First-principles data

## CsRbAu2Cl2F4 (Cm)
r²SCAN results
avg. distance from Cs to its 9 NNs: 3.292 Å
avg. distance from Rb to its 9 NNs: 3.166 Å

## Ca2HfZrP4 (#10)
vdW-DF2 results
average volume per atom: 22.3 Å³ per atom

## CaLa2Li3 (P4/mmm)
HSE06 results
remark: without LO-TO splitting
maximum zone-center phonon frequency (no LO-TO splitting): 301 1/cm

## Sr2CdI6 (P-31m)
PET-OMat-S+D3(BJ) (machine-learned potential) results
elastic tensor component C44: 4.28 GPa
highest zone-center phonon frequency of the computed cell: 140.2 1/cm
isotropic Poisson ratio (VRH): 0.291

## tellurium dioxide (TeO2) (#5), (100) in-plane biaxial strain of -1.5%
PBEsol results
remark: doubtful: it relaxed to a cell whose proportions differ from the given one's by over 8%
calculated band gap Eg: 2.80 eV
experiment: unstrained TeO2 (P41212): band gap = 3.58 eV (powder, 295 K, diffuse reflectance)

## sodium pentasulfide (Na2S5) (#12)
HSE06 results
ΔHf: -0.41 eV/atom
experiment: Na2S5 (Pnma): formation enthalpy = -410 kJ/mol (298.15 K)

## MgPbCdSnTe4 (#10)
SG4 results
ΔHf: -0.40 eV/atom

## HfSnS2Te2 (P3m1)
r²SCAN+D3(BJ) results
lowest q = 0 optical phonon frequency ν_opt (minus sign if imaginary): 19.36 1/cm

## Ca2RuGaN (#123)
HSE06 results
incompressibility: 85 GPa

## GaInNAs (#31)
optB88-vdW results
remark: doubtful: it includes the strain energy of another functional's geometry
ΔHf: -0.16 eV/atom

## GdBr2I (#63)
WC results
highest spin moment of any atom: 6.941 μ_B

## ordered W0.5Mo0.5O3 (#160), +1% uniaxial deformation along [0001]
HSE06 results
calculated band gap Eg: 3.48 eV

## MgTi2Cu3 (P4/mmm)
PBEsol results
near-Fermi-level density of states (DOS, window half-width ≈ 0.2 eV): 0.832 states/eV per atom
spin polarization near EF: 1.15 %
GH: 42.15 GPa
Hill Young's modulus EH: 112.2 GPa
elastic tensor component C11: 133.2 GPa
elastic tensor component C12: 97.41 GPa

## 1T-palladium ditelluride, -0.75% uniaxial deformation along [0001]
r²SCAN results
calculated band gap Eg: 0.00 eV
experiment: unstrained PdTe2 (C6, P-3m1): band gap = 0 eV (a metal, no gap)

## CsCl-type ScRh
LDA results
average volume per atom: 15.7 Å³ per atom
experiment: volume = 16.45 Å³/atom (diffraction)

## Ag2PbBr4 (#12), (010) in-plane biaxial strain of -0.75%
PBEsol results
lattice constant b: 4.515 Å
c lattice constant: 7.407 Å
crystal density: 5.716 g/cc
largest Pb–ligand distance in the first coordination shell: 3.016 Å

## Zr5NbAu2 (P-4m2)
r²SCAN results
lowest q = 0 optical phonon frequency ν_opt (minus sign if imaginary): 88.23 1/cm

## Ti3Ag (#223), (001) in-plane biaxial strain of -1%
PBEsol results
average volume per atom: 16.0 Å³ per atom
experiment: unstrained Ti3Ag (P4/mmm): volume = 17.31 Å³/atom (diffraction)

## L10 MnPd (#123)
optB88-vdW results
remark: not the ground state
lowest q = 0 optical phonon frequency ν_opt (minus sign if imaginary): 187.8 1/cm

## V2MoAu (P4/mmm), on the lattice of Ti2MoAu
r²SCAN results
nearest-neighbor distance averaged over all atoms: 2.719 Å
average of the 14 shortest interatomic distances from the V site: 2.949 Å

## Ba3SrBr4I4 (#107)
optB86b-vdW results
remark: doubtful: it includes the strain energy of another functional's geometry
mixing energy relative to BaBrI and SrBrI in the P4/nmm structure: 3.392 meV atom⁻¹

## tin carbide (SnC) (#136)
DD-r²SCANH results
calculated lowest direct bandgap: 1.965 eV

## wurtzite ZnO (P63mc), -3% biaxial strain in the (10-10) plane, other dimensions held
PBEsol+U results
strain energy per atom: 23.16 meV atom⁻¹
mean in-plane stress (negative in compression): -11.31 GPa

## ordered In0.5Ga0.5Bi (#156)
PET-OMAD-S (machine-learned potential) results
elastic tensor component C44: 12.77 GPa
isotropic Poisson ratio (VRH): 0.323
longitudinal wave velocity of the polycrystalline aggregate: 2.780 km s⁻¹
transverse sound velocity vt of the polycrystalline aggregate: 1.421 km s⁻¹
Debye temperature from elastic constants: 145.2 K